DFT results

| compound | space group | theory | remark | theoretical smallest direct gap [eV] | experiment |
|---|---|---|---|---|---|
| rhombohedral ordered PbS0.25Te0.75 | R-3m, No. 166 | WC | - | 0.472 | - |
| tetragonal Ba2MoO5 | I4mm, No. 107 | HSE06 | - | 4.812 | - |
| cubic Cs2TlAlCl6 | Fm-3m, No. 225 | r2SCAN | - | 4.693 | - |
| In2Al4N3P3 | Cm | HSE06 | - | 0.755 | - |
| BaCaSnO4 | Cmc21 | evGW0@r2SCAN | - | 4.981 | - |
| SrNbNO2 | Ima2 | revPBE0 | - | 3.617 | SrNbNO2 (alloy, I4/mcm): band gap 1.9 eV (optical absorption edge) |
| alpha-As2Te3 | C2/m | HSE06+D3(BJ) | - | 0.858 | band gap 1.0 eV (298 K) |
| monoclinic Hf2ZrSe4Te2 | Cm, No. 8 | r2SCAN+rVV10 | doubtful: the gap is so narrow that the bands may be crossed or inverted | 0.322 | - |